r2SCAN+D3(BJ)-ATM run on Ag4CaP2 [Cmmm] finished: V/N = 18.1 Å³/atom
N12 run on Al2CdS4 [P-42m] (remark: without LO-TO splitting) finished: highest-frequency Γ mode without LO–TO splitting = 474 cm⁻¹ [measured: Al2CdS4 (I-4): highest zone-centre phonon = 447 cm⁻¹ (at room temperature, by Raman scattering, on a single crystal)]
DFT-PBEsol run on PtK2Se2 [Immm] finished: lowest optical phonon frequency at Γ (imaginary shown as negative) = 63.68 cm⁻¹, direction-averaged optical dielectric constant = 6.255, polarization-averaged long-wavelength refractive index = 2.501
DFT (r2SCAN) run on Ti2S [P63/mmc], cell parameters taken from Zr2S finished: out-of-plane (c-axis) ρλ product = 24.91 10⁻¹⁶ Ω m²